CuAgBr2 (space group P3m1, No. 156), +0.5% equibiaxial strain in (0001)
functional: optB88-vdW
hole mass (harmonic mean over directions): 0.695 m_e

In2TeSe (space group P-6m2), +4.5% biaxial strain in the (0001) plane, other dimensions held
functional: rev-vdW-DF2
energy relative to the unstrained cell: 26.40 meV/atom
mean in-plane stress, positive in tension: 2.583 GPa

arsenic pentafluoride (AsF5) (space group I4/m, No. 87)
functional: PBE+D3(BJ)
remark: doubtful
volume: 14 Å³/atom
measured: AsF5 (P63/mmc): volume 15.42 Å³/atom (diffraction)

Ruddlesden-Popper ZrBa2O4, +1.5% strain applied along the [110] axis
functional: GGA-PBE
volume: 17 Å³/atom
measured: unstrained ZrBa2O4 (I4/mmm): volume 17.16 Å³/atom (diffraction)

InGa2P2As (space group P3m1), at 6 GPa
functional: r²SCAN
lattice constant a: 3.904 Å
lattice constant c: 9.689 Å
density: 5.080 g/cm³
mean distance to the nearest neighbour: 2.372 Å
shortest distance from Ga to its first shell of neighbours: 2.318 Å
longest distance from Ga to its first shell of neighbours: 2.381 Å

TiSiC2 (space group P3m1, No. 156), P3m1-ordered, unlike-pair fraction 38%
functional: PET-OMAD-S (machine-learned potential)
volume: 12 Å³/atom

alpha-gallium oxide (space group R-3c, No. 167), +1% strain applied along the [0001] axis
functional: HSE06@PBE
theoretical smallest direct gap: 4.557 eV
measured: unstrained Ga2O3 (α (corundum), R-3c): smallest direct gap 5.3 eV

CrO3 (space group Ama2)
functional: PBE+D3(BJ)
remark: doubtful: the k-points may have missed a band edge, or a crossing of bands
mean electron effective mass: 6.83 m_e

cubic lead hafnate (space group Pm-3m, No. 221)
functional: r²SCAN
mean electron effective mass: 0.29 m_e

Al2SeTe2 (space group R-3m, No. 166)
functional: LDA
density of states within about 0.2 eV of the Fermi level: 0.276 states/eV per atom

Rb2GeSe3 (space group C2/m)
functional: GGA-PBEsol
theoretical band gap: 1.4 eV

MgCdZnO3 (space group P3m1), +3% uniaxial strain along [0001]
functional: revPBE+D3
theoretical smallest direct gap: 0.544 eV

NiAg2GeO4 (space group Pmm2, No. 25), +2% equibiaxial strain in (001)
functional: vdW-DF2
density of states within about 0.2 eV of the Fermi level: 0.234 states/eV per atom
spin polarisation near the Fermi level: 50.35 %
largest spin moment on one atom: 0.861 μB

GaAuSSe (space group Cm, No. 8), -0.5% equibiaxial strain in (001)
functional: PBE+D4
remark: doubtful
density of states within about 0.2 eV of the Fermi level: 0.136 states/eV per atom

Pb4AuPd (space group I422, No. 97), +2.4% equibiaxial strain in (001)
functional: r²SCAN
lattice constant a: 7.310 Å
lattice constant c: 5.722 Å
density: 12.30 g/cm³
mean distance to the nearest neighbour: 3.017 Å
shortest distance from Pd to its first shell of neighbours: 2.861 Å
longest distance from Pd to its first shell of neighbours: 3.095 Å

Ru2Mo2CP3 (space group P3m1, No. 156), +0.75% equibiaxial strain in (0001)
functional: GGA-PBE
volume: 13 Å³/atom

TiVO4 (space group Pmn21), +6.75% shear strain between [001] and [100]
functional: GGA-PBEsol
net magnetic moment: 0.2 μB/atom

Pb2TiSnO6 (space group I4mm)
functional: MACE-MPA-0 (machine-learned potential)
bulk modulus: 76 GPa

Ru2ScKO6 (space group I-42m, No. 121)
functional: optB86b-vdW
theoretical band gap: 0.0 eV

hcp aluminum
functional: CHGNet 0.3.0 (machine-learned potential)
shear modulus (Hill average): 11.78 GPa
Young's modulus (Hill average): 33.01 GPa
elastic constant C11: 80.46 GPa
elastic constant C12: 50.70 GPa
elastic constant C13: 45.50 GPa
elastic constant C33: 63.68 GPa
measured: Al (Fm-3m): shear modulus 25 GPa (approximate), Young's modulus 68.9 GPa (wire)

V2CdAs2O10 (space group Fdd2, No. 43)
functional: PBE+U
lattice constant a: 11.72 Å
lattice constant b: 17.09 Å
lattice constant c: 7.459 Å

IrW3Ti4Si8 (space group Pm, No. 6), pressure: 8 GPa
functional: GGA-PBEsol
volume: 14 Å³/atom

Pb2SiSe4 (space group P21/c), +2% uniaxial strain along [001]
functional: LDA
theoretical band gap: 1.6 eV

Cr3Mo4TiN8 (space group P3m1, No. 156), -3% equibiaxial strain in (0001)
functional: GGA-PBEsol
density of states within about 0.4 eV of the Fermi level: 0.486 states/eV per atom
energy relative to the unstrained cell: 39.22 meV/atom
mean in-plane stress, positive in tension: -24.10 GPa

Ru3Nb2Ta (space group P4/mmm, No. 123)
functional: GGA-PBE
volume: 16 Å³/atom

AlGa2AsSb2 (space group P3m1, No. 156), +1.5% equibiaxial strain in (0001)
functional: WC
energy relative to the unstrained cell: 4.487 meV/atom
mean in-plane stress, positive in tension: 1.734 GPa

PbGe2WO8 (space group Cmm2, No. 35)
functional: MACE-MPA-0 (machine-learned potential)
volume: 12 Å³/atom

Cd2MgS3 (space group I-4m2), on the lattice of Cd2MgSe3
functional: GGA-PBEsol
lowest optical phonon at the zone centre (negative if imaginary): 57.06 cm⁻¹

lithium thiophosphate (Li3PS4) (space group I-42m, No. 121), +2% strain applied along the [110] axis
functional: optB88-vdW
remark: doubtful
hole mass (harmonic mean over directions): 1.252 m_e

ScTe2Sb3Se (space group R3m, No. 160), -2% equibiaxial strain in (10-10)
functional: GGA-PBE
volume: 29 Å³/atom

Ga10MnLa2 (space group I4/mmm, No. 139)
functional: GGA-PBE
volume: 20 Å³/atom

Na2SiO3 (space group Cmc21), -1.2% biaxial strain in the (010) plane
functional: GGA-PBEsol
volume: 13 Å³/atom
measured: unstrained Na2SiO3 (Cmc21): volume 12.58 Å³/atom (diffraction)